First-principles data

SnSb2O4 (No. 166) was studied in PBE+D3(BJ), where its volume equals 15.9 Å³/atom.

Within DFT-PBEsol, indium aluminum antimonide (In3Al5Sb8) (No. 8) (+1% (010) biaxial strain) is found to have a volume of 31.5 Å³/atom.

Within SevenNet-0 (machine-learned potential), Ge3Sn3N8 (No. 9) is found to have a volume of 14.9 Å³/atom.

Within MACE-MPA-0 (machine-learned potential), intermetallic Ti3Cu2Al2 (No. 107) (-4.5% (001) biaxial strain) is found to have a volume of 14.4 Å³/atom.

copper cadmium aluminum oxide (CuCdAlO3) (No. 156) was studied in DFT (r2SCAN), where its volume equals 10.6 Å³/atom.

titanium indium carbide (Ti2InC) (No. 194) was studied in DFT-PBE, where its volume equals 15.3 Å³/atom.

Y2GaN3 (I4/mmm) was studied in DFT (r2SCAN), where its volume equals 13.3 Å³/atom.

Within DFT-PBEsol, TiNbGeSi3 (No. 5) (-1% uniaxial deformation along [100]) is found to have a volume of 14.4 Å³/atom.

B3AsSb2 (No. 119) was studied in DFT-PBE, where its volume equals 17.2 Å³/atom.

Measurements on InBi (P4/nmm) find a volume of 29.88 Å³/atom (diffraction). intermetallic InBi (No. 225) was studied in RPBE, where its volume equals 32.7 Å³/atom.

Within DFT-PBEsol, Si2GeSn (No. 115) (-2% uniaxial deformation along [001]) is found to have a volume of 23.9 Å³/atom.

indium gallium arsenide (In2GaAs3) (No. 44) was studied in DFT-PBE, where its volume equals 27.5 Å³/atom.

In3GaTe2Se2 (No. 22) (at 3 gigapascals) was studied in PET-OMat-S (machine-learned potential), where its volume equals 27.2 Å³/atom.

Within PET-OMat-S+D3(BJ) (machine-learned potential), cadmium zinc telluride (CdZnTe2) (No. 156) is found to have a volume of 31.4 Å³/atom.

Within optB88-vdW, hexagonal Ge2Sb2Te5 (No. 164) (+1% uniaxial deformation along [11-20]) is found to have a volume of 31.9 Å³/atom.

Within DFT-PBEsol, copper aluminum titanium oxide (CuAlTi2O6) (No. 146) (-2.25% (0001) biaxial strain) is found to have a volume of 9.5 Å³/atom.

potassium lanthanum tin oxide (KLaSn2O6) (No. 123) (-3% uniaxial deformation along [001]) was studied in SevenNet-l3i5+D3(BJ) (machine-learned potential), where its volume equals 13.4 Å³/atom.

barium lead titanium oxide (BaPbTi2O6) (No. 107) was studied in revTPSS, where its volume equals 12.6 Å³/atom.

InBSb2 (No. 156) was studied in DFT-PBEsol, where its volume equals 25.3 Å³/atom.

Within PET-MAD-S 1.6 (machine-learned potential), Tl2FBr (No. 38) (at 8 gigapascals) is found to have a volume of 22.5 Å³/atom.

Within DFT-PBEsol, W3MoSi8 (C2/m) (-1.5% uniaxial strain along [010]) is found to have a volume of 13.2 Å³/atom.

B2 YCu was studied in DFT (LDA), where its volume equals 19.3 Å³/atom.

As measured, unstrained RbI (Fm-3m) has a volume of 49.21 Å³/atom (diffraction). CsCl-type RbI (Pm-3m) (-1% biaxial strain in the (001) plane) was studied in DFT-PBE, where its volume equals 44.6 Å³/atom.

Experiment gives unstrained Sr2NiWO6 (I4/m) a volume of 12.22 Å³/atom (diffraction). cubic double perovskite Sr2NiWO6 (-1.6% (111) biaxial strain) was studied in MACE-MPA-0 (machine-learned potential), where its volume equals 12.6 Å³/atom.